Simulation summary

Formula  Symmetry  System  Theory  Remark  Result  experimental value
germanium-III  -  -  PBEsol  -  mass per unit volume 5.878 g cm⁻³; mean distance to the closest neighbouring atom 2.490 Å; unit cell dimension a 5.930 Å; unit-cell parameter c 7.002 Å; shortest Ge nearest-neighbor distance 2.490 Å  density = 5880 kg/m³ (γ, tP12, metastable, decompressed from high pressure), a = 5.93, c = 6.98 Å (diffraction)
SnBiSbS4  R3m  -  LDA  -  cell volume per atom 23.4 A^3/atom  -
Cu2HfSc  P4/mmm, tetragonal  +0.5% uniaxial strain along [100]  MACE-MPA-0 (machine-learned potential)  -  elastic strain energy 0.122 meV per atom; applied uniaxial stress (σ > 0 for tension) 0.455 GPa  -
AgGeNaO3  Pmm2, orthorhombic  -  PBE  -  E_form -1.22 eV atom⁻¹  -
ordered K0.5Li0.5NbSe2  P-3m1, trigonal  +3% uniaxial strain along [11-20], other dimensions held  PBE  -  calculated Eg^dir 1.202 eV  -
CsCeO2  P4/mmm  -1% uniaxial strain along [001]  PBE  -  cell volume per atom 23.6 A^3/atom  -
titanium(IV) sulfide (TiS2)  P-3m1, trigonal  -  LDA  -  lowest zone-center optical phonon frequency (negative if imaginary) 181.7 cm^-1  -
diiron arsenide (Fe2As)  P4/nmm, tetragonal  -  r2SCAN  -  total magnetic moment per atom 1.65 μB per atom  -
2H-PbI2  P-3m1  -1.2% biaxial strain in the (0001) plane  PBEsol+D3(BJ)  -  average electron effective mass 0.27 mₑ  -
Mg2CdZnO4  Cm  -  PBEsol  doubtful  mh* (harmonic average over directions) 0.707 mₑ  -
rutile titania  -  -1% biaxial strain in the (001) plane  PBEsol  -  unit cell dimension a 4.548 Å; unit-cell parameter c 2.963 Å; mass per unit volume 4.328 g cm⁻³; mean distance to the closest neighbouring atom 1.945 Å; shortest center-to-vertex distance in the O coordination polyhedron 1.945 Å; longest O bond length in the first coordination shell 1.956 Å  unstrained TiO2 (rutile, P42/mnm): a = 4.584, c = 2.953 Å, density = 4.2 g/cm³ (293 K)
silicon dioxide (SiO2)  Imma, orthorhombic  -0.8% biaxial strain in the (100) plane  CHGNet 0.3.0 (machine-learned potential)  without LO-TO splitting  highest phonon wavenumber at q = 0 (without LO–TO splitting) 1226 cm^-1  unstrained SiO2 (rutile (stishovite), P42/mnm): highest zone-centre phonon = 967 cm⁻¹ (Raman scattering)
V6Co8Ni8Ge7  Fm-3m  -  PBE  -  total magnetic moment per atom 0.13 μB per atom  -
AlGaInN3  Cm, monoclinic  +1% uniaxial strain along [100]  PBE  -  longest Ga bond length in the first coordination shell 2.027 Å; average Poisson strain -0.252 %  -
ordered In0.5Ga0.5S  -  isolated sheet, -1% biaxial strain in its plane  PBEsol  doubtful  mh* (harmonic average over directions) 2.578 mₑ  -
AlIrMnTa  F-43m, cubic  -  RPBE  -  cell volume per atom 14.5 A^3/atom  -
C3Si  R3m  -  MACE-MPA-0 (machine-learned potential)  -  cell volume per atom 8.3 A^3/atom  -
Ge2HfSnO6  P4/mmm  -  PBEsol  -  calculated Eg^dir 1.648 eV  -
ordered Zr0.5Ti0.5O2  Pmn2_1, orthorhombic  -  r2SCAN  -  calculated E_gap 3.80 eV  Zr0.5Ti0.5O2 (alloy, Pbcn): band gap = 3.65 eV (diffuse reflectance at room temperature)
Ag3Al3CuPt  P4mm, tetragonal  -  PBE  -  calculated E_gap 0.00 eV  -
Co3FeMnNi3  P-4m2, tetragonal  -  LDA  -  total magnetic moment per atom 1.29 μB per atom  -
NbNiSi  F-43m, cubic  -  LDA  without LO-TO splitting  highest phonon wavenumber at q = 0 (without LO–TO splitting) 318 cm^-1  -
CrSe2  P-3m1  -  HSEsol  -  total magnetic moment per atom 0.79 μB per atom  -
BaBiHg  P-6m2, hexagonal  -  PBEsol  -  lowest zone-center optical phonon frequency (negative if imaginary) -44.28 cm^-1  -
Al7CuTaW2  Cm, monoclinic  -  PET-OMAD-S (machine-learned potential)  -  E_form -0.16 eV atom⁻¹  -
CdMg3S3Se3Zn2  P31m, trigonal  +1.2% uniaxial strain along [0001]  PET-OMAD-S (machine-learned potential)  -  cell volume per atom 23.5 A^3/atom  -
wurtzite AlP  P63mc  -  PET-OMAD-S (machine-learned potential)  -  elastic stiffness constant C44 33.35 GPa  -
BiO3Sr  P2_1/c, monoclinic  +3% biaxial strain in the (001) plane  HSE06@PBE  -  calculated Eg^dir 1.719 eV  -
Hf2O9Pb3Zr  P4/mmm, tetragonal  -  HSE06  -  calculated E_gap 3.52 eV  -
ordered Sn0.3Si0.7  R3m, rhombohedral  -  r2SCAN  -  E_form 0.16 eV atom⁻¹  -
gamma-pentatantalum trisilicide  -  -  PET-OMat-S (machine-learned potential)  -  cell volume per atom 16.1 A^3/atom  Ta5Si3 (I4/mcm): volume = 15.76 Å³/atom (diffraction)
F12Fe5Na  Cmmm, orthorhombic  -  r2SCAN  -  total magnetic moment per atom 0.25 μB per atom  -